Computed values

Compound & Symmetry & Case & measured & Functional & Remark & Result \\
\hline
Ga₅As₄Sb & I-4 & - & - & MS0 & doubtful: it includes the strain energy of another functional's geometry & formation energy -0.31 eV/atom \\
Al₂BP₂As & P3m1 & -1.5% (10-10) biaxial strain & - & PET-MAD-S 1.6+D3(BJ) (machine-learned potential) & - & mean lattice thermal conductivity at 300 K 61.61 W/(m K); lattice thermal conductivity across the c axis at 300 K 66.09 W/(m K); lattice thermal conductivity along the c axis at 300 K 52.64 W/(m K); mean lattice thermal conductivity at 300 K with a single isotope of each element 62.03 W/(m K) \\
BeNbOsGa & F-43m & - & - & PBEsol & doubtful: the gap is so narrow that the bands may be inverted & electron effective mass 0.52 m_e \\
L12 Fe₃Ga & - & +2% (001) biaxial strain & unstrained Fe3Ga (Pm-3m): volume 12.45 Å³/atom (diffraction) & LDA & - & volume 11.3 Å³/atom \\
KLiTlTaSe₄ & I222 & - & - & r2SCAN & doubtful & electron effective mass 0.92 m_e \\
NiSi (nickel monosilicide) & Pmmn & sheared by +1.5% between the [010] and [100] axes & - & BEEF-vdW & - & lowest optical phonon at the zone centre (negative if imaginary) 172.7 cm⁻¹ \\
ZnV₂O₆ (zinc metavanadate) & C2 & -1.5% (100) biaxial strain & unstrained ZnV2O6 (C2/m): highest zone-centre phonon 914 cm⁻¹ (powder, Raman) & PBEsol & without LO-TO splitting & highest zone-center phonon 957 cm-1 \\
Ca₂TeH₂ & I4/mmm & - & - & r2SCAN-L & - & formation energy -1.12 eV/atom \\
ZnIn₂ZrN₄ & I-4 & keeping the ZnSc₂ZrN₄ lattice & - & PBEsol0 & - & lowest optical phonon at the zone centre (negative if imaginary) 135.8 cm⁻¹ \\
BeCuAgSnTe₄ & I-4 & - & - & MS1 & - & calculated band gap 0.00 eV \\
Zr2TeS & Pmc21 & - & - & MACE-MPA-0 (machine-learned potential) & - & shear modulus (Hill average) 43.74 GPa; Young's modulus (Hill average) 112.4 GPa; highest zone-centre vibration of the computed cell 281.6 cm⁻¹; Poisson's ratio (Hill average) 0.285; longitudinal speed of sound in a polycrystal 4.763 km/s; transverse speed of sound in a polycrystal 2.614 km/s \\
MnO & Cmc21 & -2% biaxial strain in the (001) plane & unstrained MnO (Fm-3m): ordered moment 4.79 μB (for Mn) & r2SCAN & - & highest zone-centre vibration of the computed cell 520.2 cm⁻¹; largest spin moment on one atom 4.046 μB; energy relative to the unstrained cell 4.142 meV/atom; mean in-plane stress, positive in tension -2.587 GPa \\
Ga₂AsSb & Cm & under uniaxial strain of -1.5% in the [100] direction & - & r2SCAN & without LO-TO splitting & highest zone-center phonon 262 cm-1 \\
fergusonite LaNbO4 & C2/c & -1.6% uniaxial strain along [001] & unstrained LaNbO4 (C2/c): refractive index 2.2 (at 589 nm, greatest principal value) & r2SCAN & - & lowest optical phonon at the zone centre (negative if imaginary) 104.5 cm⁻¹; mean electronic relative permittivity 4.456; long-wavelength refractive index (mean over directions) 2.111 \\
Sc₆Sb₂PS₃ & C2/m & - & - & rev-vdW-DF2 & - & calculated band gap 0.00 eV \\
CoFCl & P2₁/m & - & - & r2SCAN+rVV10 & - & largest spin moment on one atom 2.632 μB \\